formula	functional	remark	result	observed
ZrSi2 (010) (Cmcm) on top of BaTe (100) (Fm-3m)	r²SCAN+rVV10 with HSE06 band edges	this method failed a lab check: a barrier's change between two metals on one substrate	E_c − E_F at the interface 0.221 eV; E_F − E_v at the interface 1.82 eV	-
TiAl3 (112) (I4/mmm) on top of ZnSiN2 (010) (Pna21)	r²SCAN+rVV10	-	minimum distance across the interface d_min 1.96 Å; interface dipole Δ -0.0700 eV	-
NiAl (110) (Pm-3m) on top of Al2O3 (100) (C2/m)	r²SCAN+rVV10 with HSE06 band edges	this method failed a lab check: a barrier's change between two metals on one substrate	E_c − E_F at the interface 2.49 eV; E_F − E_v at the interface 4.15 eV	-
P63/mmc C(0001) on P21/m MoTe2(001)	r²SCAN+rVV10	-	interface separation energy 0.325 J m⁻²; minimum distance across the interface d_min 3.54 Å; contact potential difference -0.473 eV	-
behierite (tantalum orthoborate)	r²SCAN	-	V/N 8.8 Å3/atom	volume 8.82 Å³/atom (diffraction)
PdTe2 (0001) (P-3m1) on top of HfMo2 (111) (Fd-3m)	r²SCAN+rVV10	-	interface separation energy 2.87 J m⁻²; minimum distance across the interface d_min 2.60 Å; contact potential difference 1.17 eV	-
MgPd (110) (Pm-3m) on top of Bi4Si3O12 (110) (I-43d)	r²SCAN+rVV10 with HSE06 band edges	this method failed a lab check: a barrier's change between two metals on one substrate	E_c − E_F at the interface 1.91 eV; E_F − E_v at the interface 2.92 eV	-
P4/mbm Ta3B2(100) on P42/mnm TiO2(110)	r²SCAN+rVV10	-	minimum distance across the interface d_min 1.46 Å; interface dipole Δ -0.980 eV	-